- Ti3PtAl2N (space group Fd-3m): DFT-r2SCAN volume 13.7 Å³ per atom
- wurtzite MgS: DFT-r2SCAN volume 22.7 Å³ per atom [measured: MgS (Fm-3m): volume = 17.61 Å³/atom (diffraction)]